Computed values

dicalcium nitride (Ca2N) (R-3m) was studied in MACE-MPA-0 (machine-learned potential), where its cell volume per atom equals 23 Å³/atom. As measured, it has a volume of 24.02 Å³/atom (298 K, diffraction).

Within DFT-PBE, Cd5HgS3Te3 (Pm) is found to have a cell volume per atom of 31 Å³/atom.

Within vdW-DF, CdMg2O4Zn (R3m) is found to have a cell volume per atom of 11 Å³/atom.

Within DFT-PBE, Pb4STe3 (Pm-3m) is found to have a cell volume per atom of 34 Å³/atom.

Within r2SCAN+D3(BJ)-ATM, SeTe11 (C2) is found to have a cell volume per atom of 34 Å³/atom.

Within PET-MAD-S 1.6 (machine-learned potential), AlInSn2Sr2 (P63mc) is found to have a cell volume per atom of 30 Å³/atom.

As2S2Te (I41md) was studied in r2SCAN+D3(BJ), where its cell volume per atom equals 28 Å³/atom.

Within GFN1-xTB (tight binding), C14GeSi (Imm2) is found to have a cell volume per atom of 7 Å³/atom.